According to PBE, chalcopyrite CuInSe2 has a crystal density of 5.492 g/cm^3, a ⟨d_NN⟩ of 2.498 Å, an a of 5.869 Å, a cell length c of 11.81 Å and an average distance from the In site to its 4 nearest neighbors of 2.658 Å. When it is measured, the density is 5.65 g/cm³ (chalcopyrite) and a = 5.789, c = 11.612 Å (chalcopyrite, 298 K).
According to PBEsol, HfZr2VO8 in I-42m, tetragonal has a crystal density of 6.915 g/cm^3, a ⟨d_NN⟩ of 1.959 Å, an a of 5.001 Å, a cell length c of 10.37 Å and an average distance from the V site to its 4 nearest neighbors of 1.817 Å.
At the PBE level, CdBeSSe in P3m1 shows a crystal density of 4.506 g/cm^3, a ⟨d_NN⟩ of 2.309 Å, an a of 3.854 Å, a cell length c of 6.661 Å and an average distance from the Be site to its 4 nearest neighbors of 2.280 Å.
At the PBEsol level, CaPbTi2O6 in Pmm2 shows a crystal density of 5.805 g/cm^3, a ⟨d_NN⟩ of 1.965 Å, an a of 3.763 Å, a lattice parameter b of 7.597 Å, a cell length c of 4.392 Å and an average distance from the Ti site to its 6 nearest neighbors of 2.031 Å.
According to PBE+D3(BJ), InGaSe2 in P-6m2, hexagonal has a crystal density of 5.290 g/cm^3, a ⟨d_NN⟩ of 2.557 Å, an a of 3.894 Å, a cell length c of 16.37 Å and an average distance from the Se site to its 3 nearest neighbors of 2.572 Å.
At the PBE level, SnWO5 in Pmm2, orthorhombic shows a crystal density of 6.777 g/cm^3, a ⟨d_NN⟩ of 1.877 Å, an a of 3.838 Å, a lattice parameter b of 7.831 Å, a cell length c of 6.237 Å and an average distance from the Sn site to its 5 nearest neighbors of 2.058 Å.
According to PBE, GeTi2VO8 in Cmm2 has a crystal density of 4.673 g/cm^3, a ⟨d_NN⟩ of 1.931 Å, an a of 6.457 Å, a lattice parameter b of 6.478 Å, a cell length c of 5.901 Å and an average distance from the Ge site to its 6 nearest neighbors of 1.926 Å.
At the PBEsol level, NaLiLa2Sn4O12 in Pm, monoclinic shows a crystal density of 6.314 g/cm^3, a ⟨d_NN⟩ of 2.108 Å, an a of 5.586 Å, a lattice parameter b of 8.051 Å, a cell length c of 5.699 Å and an interaxial angle β in the conventional cell of 90.20 degrees.
According to PBEsol, In3BAs3Bi in Amm2, orthorhombic has a crystal density of 7.012 g/cm^3, a ⟨d_NN⟩ of 2.487 Å, an a of 3.259 Å, a lattice parameter b of 9.478 Å, a cell length c of 12.10 Å and an average distance from the B site to its 4 nearest neighbors of 2.071 Å.
According to r²SCAN, TaVO4 in Cmmm has a crystal density of 7.370 g/cm^3, a ⟨d_NN⟩ of 1.987 Å, an a of 6.574 Å, a lattice parameter b of 6.695 Å, a cell length c of 3.029 Å and an average distance from the V site to its 6 nearest neighbors of 2.019 Å.
According to r²SCAN, M-YTaO4 in C2/c, monoclinic has a crystal density of 7.513 g/cm^3, a ⟨d_NN⟩ of 1.965 Å, an a of 6.997 Å, a lattice parameter b of 10.97 Å, a cell length c of 5.067 Å and an interaxial angle β in the conventional cell of 130.6 degrees. Experiment gives it b = 10.931 Å (powder X-ray diffraction, on the paper's own axes). Experiment gives YTaO4 (phase not stated) a density of 7.5 g/cm³ (Nb-activated phosphor).
According to PBEsol, DyCo2Si2 in I4/mmm, tetragonal has a crystal density of 7.915 g/cm^3, a ⟨d_NN⟩ of 2.392 Å, an a of 3.828 Å, a cell length c of 9.638 Å and an average distance from the Co site to its 4 nearest neighbors of 2.246 Å. Measurements on it find a = 3.936, c = 9.75 Å (diffraction).
According to PBEsol, B2AlAsSb2 in P3m1, trigonal has a crystal density of 5.193 g/cm^3, a ⟨d_NN⟩ of 2.232 Å, an a of 3.785 Å, a cell length c of 9.460 Å and an average distance from the B site to its 4 nearest neighbors of 2.273 Å.
According to PBEsol, In3BP3Sb in P3m1 has a crystal density of 4.993 g/cm^3, a ⟨d_NN⟩ of 2.428 Å, an a of 4.000 Å, a cell length c of 13.68 Å and an average distance from the In site to its 4 nearest neighbors of 2.560 Å.
At the PBEsol level, Ca2PH in P3m1, trigonal shows a crystal density of 1.948 g/cm^3, a ⟨d_NN⟩ of 2.512 Å, an a of 4.169 Å, a cell length c of 6.350 Å and a mean radius of the first coordination shell around the calcium site of 2.704 Å.
According to PBE, SnGeO4 in Cmmm has a crystal density of 6.335 g/cm^3, a ⟨d_NN⟩ of 1.952 Å, an a of 6.527 Å, a lattice parameter b of 6.645 Å, a cell length c of 3.087 Å and an average distance from the Sn site to its 6 nearest neighbors of 2.071 Å.
According to LDA, epsilon-Fe has a crystal density of 9.689 g/cm^3, a ⟨d_NN⟩ of 2.358 Å, an a of 2.409 Å, a cell length c of 3.808 Å and a min. NN distance for Fe of 2.358 Å. As measured, Fe (α, Im-3m) has a density of 7.87 g/cm³.
At the r²SCAN level, NaHgCl3 in Pm-3m, cubic shows a crystal density of 3.775 g/cm^3, a ⟨d_NN⟩ of 2.845 Å, an a of 5.255 Å and an average distance from the Na site to its 12 nearest neighbors of 3.716 Å.
According to PBE, MgAu2SnSe4 in C2/m has a crystal density of 7.279 g/cm^3, a ⟨d_NN⟩ of 2.676 Å, an a of 13.41 Å, a lattice parameter b of 3.896 Å, a cell length c of 7.481 Å and an interaxial angle β in the conventional cell of 95.58 degrees.
At the PBE level, willemite-II Si3N4 in I-43d (+1% biaxial strain in the (001) plane) shows a crystal density of 3.379 g/cm^3, a ⟨d_NN⟩ of 1.760 Å, a d_min(N–first shell) of 1.760 Å, a maximum distance from N to its first-shell neighbors of 1.764 Å and a perpendicular strain ε_⊥ along the (001) normal of -1.019 %. Experiment gives unstrained Si3N4 (phase not stated) a density of 3.19 g/cm³ (fibre).
According to PBEsol, TiCo2 in P6_3/mmc, hexagonal has a crystal density of 7.790 g/cm^3, a ⟨d_NN⟩ of 2.431 Å, an a of 4.647 Å, a cell length c of 7.556 Å and an average distance from the Co site to its 6 nearest neighbors of 2.327 Å.
According to PBEsol, PbBi2ZrO6 in I-42m, tetragonal has a crystal density of 8.570 g/cm^3, a ⟨d_NN⟩ of 2.241 Å, an a of 5.845 Å, a cell length c of 9.216 Å and an average distance from the Bi site to its 6 nearest neighbors of 2.312 Å.
According to PBEsol, CsNa2CuS2 in P4mm has a crystal density of 3.070 g/cm^3, a ⟨d_NN⟩ of 2.565 Å, an a of 4.902 Å, a cell length c of 6.901 Å and a mean radius of the first coordination shell around the sulfur site of 2.559 Å.
At the PBEsol level, B2 AuZn shows a crystal density of 14.21 g/cm^3, a ⟨d_NN⟩ of 2.710 Å, an a of 3.130 Å and a min. NN distance for Au of 2.710 Å. Measurements on it find a = 3.15 Å (β' cP2).
At the PBEsol level, Au2CuCl3 in P-3m1, trigonal shows a crystal density of 8.590 g/cm^3, a ⟨d_NN⟩ of 2.592 Å, an a of 3.395 Å, a cell length c of 10.92 Å and an average distance from the Au site to its 6 nearest neighbors of 2.800 Å.
According to PBE, HfC in P63/mmc has a crystal density of 10.57 g/cm^3, a ⟨d_NN⟩ of 2.228 Å, an a of 3.858 Å, a cell length c of 4.643 Å and an average distance from the Hf site to its 4 nearest neighbors of 2.251 Å. In experiments on HfC (cubic, Fm-3m), the density is 12.76 g/cm³ (theoretical (fully dense)).
According to PBEsol, ScTi6V in P-6m2 has a crystal density of 4.715 g/cm^3, a ⟨d_NN⟩ of 2.835 Å, an a of 5.819 Å, a cell length c of 4.601 Å and an average distance from the V site to its 12 nearest neighbors of 2.868 Å.
According to PBE, Hf2Zr3NbN6 in P3m1, trigonal has a crystal density of 9.521 g/cm^3, a ⟨d_NN⟩ of 2.260 Å, an a of 3.142 Å, a cell length c of 16.48 Å and an average distance from the Nb site to its 6 nearest neighbors of 2.241 Å.
At the PBE level, B1 HfN shows a crystal density of 13.58 g/cm^3 and an a of 4.549 Å. Measurements on HfN (Fm-3m) find a density of 14 g/cm³ (theoretical density) and a = 4.525 Å.
At the PBE level, K2SnBr3I3 in Fmm2, orthorhombic shows a crystal density of 3.722 g/cm^3, a ⟨d_NN⟩ of 3.008 Å, an a of 10.96 Å, a cell length c of 11.43 Å and an average distance from the K site to its 12 nearest neighbors of 4.013 Å.
At the PBEsol level, In2AlN2As in Pm, monoclinic shows a crystal density of 5.880 g/cm^3, a ⟨d_NN⟩ of 2.130 Å, an a of 6.357 Å, a lattice parameter b of 3.543 Å, a cell length c of 9.031 Å and an interaxial angle β in the conventional cell of 93.37 degrees.
At the PBEsol level, Sn2GeSiO6 in R3, rhombohedral shows a crystal density of 5.099 g/cm^3, a ⟨d_NN⟩ of 1.874 Å, an a of 4.849 Å, a cell length c of 20.82 Å and an average distance from the Sn site to its 6 nearest neighbors of 2.710 Å.